According to r²SCAN+rVV10, AlTeBr (Pnnm) has a B0 of 19 GPa. According to r2SCAN, gamma′-Ni3Al (Pm-3m) has a B0 of 203 GPa. In the lab, Ni3Al (Pm-3m) shows a bulk modulus of 179.3 GPa (L1_2). According to r2SCAN, Zr19C18O (R-3) has a B0 of 230 GPa. According to r²SCAN+rVV10, RuCd8Sn7Sb8As8 (P1) has a B0 of 52 GPa. At the r2SCAN level, CuPdO2 (Pmmm) shows a B0 of 174 GPa. At the r²SCAN+rVV10 level, La2Ni2Ag (Cmmm) shows a B0 of 69 GPa. According to r2SCAN, Lu5Si4 (P4_12_12) has a B0 of 89 GPa. According to r²SCAN+U, Sr15AgCu8O24 (C2) has a B0 of 105 GPa. At the r²SCAN+rVV10 level, BiTh3Te2 (P4/mmm) shows a B0 of 88 GPa. According to r2SCAN, Pd3Sn4 (C2/m) has a B0 of 104 GPa. At the r²SCAN+U level, manganese tungstate (MnWO4) (P2/c) shows a B0 of 139 GPa. When it is measured, the bulk modulus is 131 GPa (single crystal, high-pressure single-crystal diffraction of Macavei and Schulz). According to r2SCAN, Ba16Zr3Ti12MoO48 (Cm) has a B0 of 134 GPa. At the r2SCAN level, IrGeAs (P2_1/c) shows a B0 of 167 GPa. At the r2SCAN level, NbIr3 (Pm-3m) shows a B0 of 339 GPa. At the r2SCAN level, Sc10In3Te3 (P-62m) shows a B0 of 73 GPa. According to r²SCAN+rVV10, Ca2PI (R-3m) has a B0 of 38 GPa. At the r²SCAN+U level, ordered Ba0.875Sr0.125Cu3O4 (Fmmm) shows a B0 of 89 GPa. According to r²SCAN+rVV10, In3Se4 (R-3m) has a B0 of 41 GPa. According to r2SCAN, Zr2NiP (P2_1/m) has a B0 of 162 GPa. At the r2SCAN level, Dy2TlN (P6_3/mmc) shows a B0 of 93 GPa. At the r²SCAN+U level, LiFeGe2O6 (C2/c) shows a B0 of 92 GPa. At the r2SCAN level, AuTi5N4 (P63/mmc) shows a B0 of 239 GPa. According to r²SCAN+rVV10, AgHg2InSe4 (Cm) has a B0 of 45 GPa. According to r2SCAN, NaLa4Te5 (Immm) has a B0 of 47 GPa.